Calculated properties

Zr5ScVTe2 [Amm2] was studied in r²SCAN, where its formation energy equals -0.5 eV per atom.
Mg2SnSiN4(100) [I-4, No. 82] (9.4 Å film) was studied in GGA-PBEsol, where its mean distance to the nearest neighbour equals 1.865 Å, its distance between the film's outermost nuclei equals 8.605 Å and its shortest distance between two atoms equals 1.727 Å.
The (11-20) surface of HfZrVN3 [P3m1] (4.7 Å film) was studied in PET-OMat-S (machine-learned potential), where its surface energy equals 2.3 J/m².
Within GGA-PBEsol, La2Sb(100) [I4/mmm, No. 139] (6.9 Å film) is found to have a density of states within about 0.2 eV of the Fermi level of 1.510 states/eV per atom.
HfZrCl8 [P2] was studied in PET-MAD-S 1.6+D3(BJ) (machine-learned potential), where its volume equals 27 Å³ per atom.
Within PBE0@PBE, a (100) film of ordered Ga0.4Al0.6As (about 8 Å thick ({110} on the underlying cubic axes), with Sb for the outermost As) is found to have a calculated band gap of 1.8 eV.
A neutral S-on-Se antisite in Zn2SSe [P-4m2] (32-atom cell, from the pure elements) was studied in GGA-PBEsol, where its formation energy equals -0.3 eV.
Within GGA-PBEsol, PaC2(001) [I4/mmm, No. 139] (12.2 Å film) is found to have a work function of 4.7 eV.
Ba6SnSiO10 [I-42m, No. 121] was studied in rigid-ion Morse (force field) (remark: doubtful: the cell and its end members may not have kept one structure), where its energy of mixing from Ba3SiO5 and Ba3SnO5 in the I4/mcm structure equals 18.08 meV/atom.
Neutral Zr on the Ti site in ordered Zr0.5Ti0.5N [P4/mmm, No. 123] (under +1.5% of biaxial strain in the (001) plane, 32-atom cell) was studied in GGA-PBEsol, where its mean outward shift of the defect site's first shell of neighbours equals 0.050 Å and its largest shift of a host atom equals 0.054 Å.
ZrPtS2Se2 [Pm, No. 6] was studied in LDA (remark: doubtful: it includes the strain energy of another functional's geometry), where its formation energy equals -0.9 eV per atom.
Within SevenNet-0 (machine-learned potential), Ni3Ga4 [C2/m] is found to have a volume of 15 Å³ per atom. In the lab, Ni3Ga4 (Ia-3d) shows a volume of 13.27 Å³/atom (diffraction).
YSc2InN4(100) [I-4m2, No. 119] (9.3 Å film) was studied in GGA-PBE, where its calculated smallest direct gap equals 1.019 eV.
Within MACE-MPA-0 (machine-learned potential), CuAu-I-type GaSb0.5As0.5 is found to have a shear modulus (Hill average) of 27.45 GPa, a Young's modulus (Hill average) of 69.79 GPa, an energy of mixing from GaSb and GaAs in the F-43m structure of 24.44 meV/atom, a Poisson's ratio (Hill average) of 0.271, a longitudinal speed of sound in a polycrystal of 4.093 km/s and a transverse speed of sound in a polycrystal of 2.293 km/s.
Ag [Fm-3m, No. 225] was studied in optB88-vdW (remark: doubtful), where its density of states within about 0.4 eV of the Fermi level equals 0.266 states/eV per atom.
Within GGA-PBEsol, the (110) surface of SnSiO4 [I41/amd] (11.6 Å film) is found to have a calculated band gap of 1.7 eV.